compound & space group & case & functional & remark & result & measured \\
\hline
Hg$_{2}$Zn$_{5}$S$_{6}$Te & R3m & - & hybrid DFT (HSE06) & - & calculated widest DOS gap near the Fermi level E$_{F}$ 0.466 eV; calculated HOMO-LUMO energy gap ΔE$_{HL}$ 0.466 eV & - \\
hexagonal Hg$_{2}$NBr & - & - & DD-PBE0 & - & calculated widest DOS gap near the Fermi level E$_{F}$ 2.436 eV; calculated HOMO-LUMO energy gap ΔE$_{HL}$ 2.436 eV & - \\
InGa$_{7}$P$_{8}$ & R3m & $\mathrm{Sb_{P}}$ center (site 8 of 8), 1 of 24 replaced & hybrid DFT (HSE06) & - & calculated widest DOS gap near the Fermi level E$_{F}$ 1.937 eV; calculated HOMO-LUMO energy gap ΔE$_{HL}$ 1.937 eV & - \\
Bi2Sb4Se4Te5 & P1 & - & TASK & - & calculated widest DOS gap near the Fermi level E$_{F}$ 0.531 eV; calculated HOMO-LUMO energy gap ΔE$_{HL}$ 0.531 eV & - \\
Ga$_{4}$Al$_{2}$P$_{3}$As$_{3}$ & Pm & $\mathrm{Pb_{Al}}$ center (next to 2 As and 2 P), 1 of 4 replaced & HLE17 & - & calculated widest DOS gap near the Fermi level E$_{F}$ 0.448 eV; calculated HOMO-LUMO energy gap ΔE$_{HL}$ 0.000 eV & - \\
HfMoO4 & I41/amd & Sb substituting for Mo, 1 in 4 & r2SCAN0 & doubtful & calculated widest DOS gap near the Fermi level E$_{F}$ 1.692 eV & - \\
Tl3AsS3 & R3m & Sn substituting for As, under +1.6% of biaxial strain in the (0001) plane, 1 in 4 & DFT-PBEsol & - & calculated widest DOS gap near the Fermi level E$_{F}$ 0.528 eV; calculated HOMO-LUMO energy gap ΔE$_{HL}$ 0.080 eV & - \\
Sc3AlO6 & Cmc21 & - & DFT (r2SCAN) & - & calculated widest DOS gap near the Fermi level E$_{F}$ 4.701 eV; calculated HOMO-LUMO energy gap ΔE$_{HL}$ 4.701 eV & - \\
Mg$_{2}$PbMnO$_{6}$ & R3 & neutral $\mathrm{v_{Mg}}$ center (site 2 of 2), 40-atom supercell & DFT-PBEsol & - & calculated widest DOS gap near the Fermi level E$_{F}$ 0.469 eV; calculated HOMO-LUMO energy gap ΔE$_{HL}$ 0.000 eV & - \\
low-pressure Mg$_{3}$BN$_{3}$ & - & $\mathrm{As_{Mg}}$ center (4-fold site), 1 of 18 replaced & HSE12s & - & calculated widest DOS gap near the Fermi level E$_{F}$ 2.075 eV; calculated HOMO-LUMO energy gap ΔE$_{HL}$ 0.000 eV; net μ$_{spin}$ per cell 1 μ_B; largest single-site spin moment (m$_{max}$) 0.131 μ_B & - \\
pyrite-type SiN$_{2}$ & - & $\mathrm{Mo_{Si}}$ center, 1 of 16 replaced & hybrid DFT (HSE06) & - & calculated widest DOS gap near the Fermi level E$_{F}$ 2.774 eV; calculated HOMO-LUMO energy gap ΔE$_{HL}$ 1.910 eV; net μ$_{spin}$ per cell 2 μ_B; largest single-site spin moment (m$_{max}$) 1.270 μ_B & - \\
RaPdO2 & Cmcm & - & hybrid DFT (HSE06) & - & calculated widest DOS gap near the Fermi level E$_{F}$ 2.537 eV; calculated HOMO-LUMO energy gap ΔE$_{HL}$ 2.537 eV & - \\
M'-type YTaO$_{4}$ & - & $\mathrm{Gd_{Ta}}$ center, 1 of 4 replaced & B3LYP & - & calculated widest DOS gap near the Fermi level E$_{F}$ 3.734 eV; calculated HOMO-LUMO energy gap ΔE$_{HL}$ 1.916 eV; net μ$_{spin}$ per cell 5 μ_B; largest single-site spin moment (m$_{max}$) 6.809 μ_B & YTaO4 (P2/c): optical gap = 5.1 eV (at an unstated temperature, from absorption and luminescence, on a powder) \\
Hg3ZnSe2Te2 & R3m & neutral Hg-on-Se antisite (next to 1 Hg and 3 Zn), 32-atom cell & hybrid DFT (HSE06) & - & calculated widest DOS gap near the Fermi level E$_{F}$ 0.203 eV; calculated HOMO-LUMO energy gap ΔE$_{HL}$ 0.203 eV & - \\
Hf2Zr2TiSe10 & P3m1 & neutral Ti-on-Hf antisite (site 1 of 2), 45-atom cell & sX-LDA & - & calculated widest DOS gap near the Fermi level E$_{F}$ 0.494 eV; calculated HOMO-LUMO energy gap ΔE$_{HL}$ 0.494 eV & - \\
AsS$_{2}$ & - & neutral $\mathrm{As_{S}}$ center (next to 1 S) in a sheet, 30-atom supercell & hybrid DFT (HSE06) & - & calculated widest DOS gap near the Fermi level E$_{F}$ 1.855 eV; calculated HOMO-LUMO energy gap ΔE$_{HL}$ 0.000 eV & - \\
MgIn$_{2}$GeO$_{6}$ & R3 & $\mathrm{S_{O}}$ center (site 2 of 2), 1 of 24 replaced & r2SCAN+rVV10 & - & calculated widest DOS gap near the Fermi level E$_{F}$ 2.282 eV; calculated HOMO-LUMO energy gap ΔE$_{HL}$ 2.282 eV & - \\
Ca3AsP2 & P-62m & - & hybrid DFT (HSE06) & - & calculated widest DOS gap near the Fermi level E$_{F}$ 0.930 eV; calculated HOMO-LUMO energy gap ΔE$_{HL}$ 0.930 eV & - \\
zircon-type BiVO$_{4}$ & - & $\mathrm{Ni_{Bi}}$ center, 1 of 8 replaced & r2SCAN+rVV10 & - & calculated widest DOS gap near the Fermi level E$_{F}$ 1.048 eV; calculated HOMO-LUMO energy gap ΔE$_{HL}$ 0.267 eV & - \\
ScIn$_{2}$AlN$_{4}$ & P3m1 & - & revPBE0 & - & calculated widest DOS gap near the Fermi level E$_{F}$ 2.711 eV; calculated HOMO-LUMO energy gap ΔE$_{HL}$ 2.711 eV & - \\
double perovskite Sr$_{2}$AlTaO$_{6}$ & - & - & DFT (LDA) & - & calculated widest DOS gap near the Fermi level E$_{F}$ 3.548 eV; calculated HOMO-LUMO energy gap ΔE$_{HL}$ 3.548 eV & - \\
Sr$_{4}$As$_{2}$Te & Fd-3m & $\mathrm{Ba_{Sr}}$ center, x_Ba = 12.5% & HSE12 & - & calculated widest DOS gap near the Fermi level E$_{F}$ 2.064 eV; calculated HOMO-LUMO energy gap ΔE$_{HL}$ 2.064 eV & - \\
ferroelectric LiNbO$_{3}$ & - & $\mathrm{Se_{Nb}}$ center, 1 of 8 replaced & r2SCAN+D3(BJ) & - & calculated widest DOS gap near the Fermi level E$_{F}$ 2.039 eV; calculated HOMO-LUMO energy gap ΔE$_{HL}$ 0.305 eV & undoped LiNbO3 (trigonal, R3c): band gap = 4.0 eV \\
Ti2Fe2Rh2GaAl & P-4m2 & Nb substituting for Ti (site 2 of 2), 1 in 8 & hybrid DFT (HSE06) & - & calculated widest DOS gap near the Fermi level E$_{F}$ 0.992 eV; calculated HOMO-LUMO energy gap ΔE$_{HL}$ 0.000 eV & - \\
ScIn$_{2}$N$_{3}$ & Immm & $\mathrm{Cd_{In}}$ center, 1 of 10 replaced & DFT (r2SCAN) & - & calculated widest DOS gap near the Fermi level E$_{F}$ 1.279 eV; calculated HOMO-LUMO energy gap ΔE$_{HL}$ 0.000 eV & - \\
Sn$_{2}$Se$_{3}$Te & Pm & $\mathrm{Ge_{Sn}}$ center (next to 5 Se and 1 Te), 1 of 8 replaced & HSE06+D3(BJ) & - & calculated widest DOS gap near the Fermi level E$_{F}$ 0.294 eV; calculated HOMO-LUMO energy gap ΔE$_{HL}$ 0.294 eV & - \\
α-B & - & $\mathrm{O_{B}}$ center (7-fold site), 1 of 48 replaced & hybrid DFT (HSE06) & - & calculated widest DOS gap near the Fermi level E$_{F}$ 0.736 eV; calculated HOMO-LUMO energy gap ΔE$_{HL}$ 0.736 eV; net μ$_{spin}$ per cell 1 μ_B; largest single-site spin moment (m$_{max}$) 0.219 μ_B & undoped B (phase not stated): band gap = 1.5 eV (approximate) \\
ilmenite-type CaSnO$_{3}$ & - & $\mathrm{Bi_{Sn}}$ center, 1 of 8 replaced & LC-ωPBE & doubtful & calculated widest DOS gap near the Fermi level E$_{F}$ 6.015 eV & undoped CaSnO3 (R-3): band gap = 4.4 eV (powder, optical absorption) \\
monoclinic Ga$_{2}$S$_{3}$ & Cc & $\mathrm{Mn_{Ga}}$ center (site 1 of 2), 1 of 24 replaced & GW (G₀W₀@r2SCAN) & - & calculated widest DOS gap near the Fermi level E$_{F}$ 2.217 eV & undoped Ga2S3 (Cc): band gap = 2.8 eV \\
ScInGa$_{2}$N$_{4}$ & R-3m & - & hybrid DFT (HSE06) & - & calculated widest DOS gap near the Fermi level E$_{F}$ 2.559 eV; calculated HOMO-LUMO energy gap ΔE$_{HL}$ 2.559 eV & - \\
wolframite InTaO4 & P2/c & P substituting for O (next to 1 In and 2 Ta), 6.25% P & r2SCANh & - & calculated widest DOS gap near the Fermi level E$_{F}$ 1.765 eV; calculated HOMO-LUMO energy gap ΔE$_{HL}$ 1.765 eV; net μ$_{spin}$ per cell 1 μ_B; largest single-site spin moment (m$_{max}$) 0.340 μ_B & - \\
Y3Sc2In3N8 & Cm & Zr substituting for Sc (site 2 of 2), 1 in 4 & r2SCAN+D3(BJ)-ATM & - & calculated widest DOS gap near the Fermi level E$_{F}$ 1.270 eV; calculated HOMO-LUMO energy gap ΔE$_{HL}$ 0.000 eV & - \\